crystal, space group, system, theory, mean atomic volume [A^3/atom], measured
cubic thallium lead iodide, "Pm-3m, no. 221", at 4 GPa, PET-MAD-S 1.6 (machine-learned potential), 42.1, TlPbI3 (Cmcm) at ambient pressure: volume 40.81 Å³/atom (diffraction)